crystal; space group; case; functional; remark; result; measured
Hf2V2C3; I4/mmm; -; PBEsol; -; formation energy per atom -0.55 eV atom⁻¹; -
Mg6NPSb2; Fm-3m; -; SevenNet-l3i5 (machine-learned potential); -; lowest q = 0 optical phonon frequency ν_opt (minus sign if imaginary) -67.43 cm^-1; -
Hf2WCu; P4/mmm; -; vdW-DF-C09; -; calculated electronic band gap 0.00 eV; -
LiNbO3-type ZnTiO3; R3c; -4.5% uniaxial strain along [0001]; PBEsol+U; -; calculated E_g (direct) 3.490 eV; unstrained ZnTiO3 (R-3): band gap 3.06 eV
Na3LiZr2Se6; C2/m; -; r²SCAN; -; conduction-band effective mass 0.68 m_0; -
W2NbIr; Ama2; -; PBEsol; -; formation energy per atom -0.16 eV atom⁻¹; -
InGa6Sb7; I-4m2; -; PBEsol; -; bulk elastic modulus 50 GPa; -
LaCuO3; R-3c; -; HSEsol; -; volume 11.1 Å^3/atom; volume 11.54 Å³/atom (diffraction)
BaPdCuAl; R3m; -; LDA; -; "density of states within about 0.2 eV of the Fermi energy 0.595 states/eV per atom; mean Fermi speed 4.988 10⁵ m/s"; -
cubic BaMoO3; -; -2% axial strain in the [111] direction; HSE12s+SOC; -; calculated electronic band gap 0.00 eV; -
RbNaZnF6; P312; at the lattice parameters of RbNaHgF6; r²SCAN; "doubtful: a missing or small moment may come from starting with too little spin, or none; without LO-TO splitting"; highest-frequency Γ mode without LO–TO splitting 473 cm^-1; -
CsKPdCl4; Pmmm; -1.5% biaxial strain in the (001) plane; LDA; -; calculated electronic band gap 1.46 eV; -
CaC4Se4; I41/amd; -; AM05; doubtful; conduction-band effective mass 0.59 m_0; -
WFe3; Pm-3m; -; HISS; doubtful; lowest q = 0 optical phonon frequency ν_opt (minus sign if imaginary) 165.4 cm^-1; -
HfZr3N4; Pmmm; -; optPBE-vdW; -; volume 12.1 Å^3/atom; -
Ti3O4; I4/mmm; -; r²SCAN; -; density of states within about 0.2 eV of the Fermi energy 0.302 states/eV per atom; -
LuCo2Ge2; Fmmm; -; HSE06; -; volume 15.0 Å^3/atom; -
Ti4W; R-3m; -; PET-OMat-S (machine-learned potential); -; formation energy per atom 0.04 eV atom⁻¹; -
bismuth indate; Pmc21; -; PBEsol; -; maximum zone-centre vibrational frequency of the computational cell 612.3 cm^-1; -
CaMnCr4Se8; F-43m; -; mBEEF; -; max. atomic spin moment m_s 4.422 Bohr magnetons; -
Ti3Ir2PtAl3; P-62m; -; HSE06; -; lowest q = 0 optical phonon frequency ν_opt (minus sign if imaginary) 98.39 cm^-1; -
CaMnS2O8; C2/m; -; HSE06; -; "density ρ 3.015 g/cm^3; average nearest-neighbor distance 1.594 Å; length of lattice vector a 8.234 Å; lattice parameter b 5.302 Å; unit-cell parameter c 7.247 Å; cell angle beta (conventional cell) 91.58 °"; -
LaFeCoP2; I-4m2; -; HSE06; -; formation energy per atom -0.74 eV atom⁻¹; -
magnesium cyanamide; R-3m; (0001) plane strained biaxially by +2.25%, remaining dimensions unchanged; HSE12; -; calculated E_g (direct) 6.093 eV; -
In4Al3P6Sb; Cm; -; HSE06; -; formation energy per atom -0.44 eV atom⁻¹; -
AgSb3; P4/mmm; at the lattice parameters of AgIn3; PBEsol; -; "ρ_0λ within the basal plane 6.922 10⁻¹⁶ Ω m²; c-axis resistivity scaling figure of merit (ρ_0λ) 9.862 10⁻¹⁶ Ω m²"; -
tetragonal yttrium niobate; -; (001) plane strained biaxially by +2.4%, remaining dimensions unchanged; r²SCAN; -; "average nearest-neighbor distance 1.966 Å; shortest bond length from Y to its first coordination sphere 2.390 Å; distance from Y to its farthest first-shell neighbor 2.410 Å"; -
lead diselenide; Pa-3; -; PBEsol; -; lowest q = 0 optical phonon frequency ν_opt (minus sign if imaginary) 13.45 cm^-1; -
SrCrF6; P312; -; r²SCAN; -; "density ρ 3.396 g/cm^3; average nearest-neighbor distance 1.901 Å; length of lattice vector a 5.322 Å; unit-cell parameter c 5.055 Å; ⟨d⟩ from the Cr site to its 6 NNs 1.825 Å"; -
Lu4O4HF3; Pm; -; PBEsol; -; bulk elastic modulus 146 GPa; -
Hf3RhCu2; P4/mmm; -; TM; -; volume 16.6 Å^3/atom; -
Rb2SBr4I2; C2/m; -; r²SCAN; -; ε(0) 10.3; -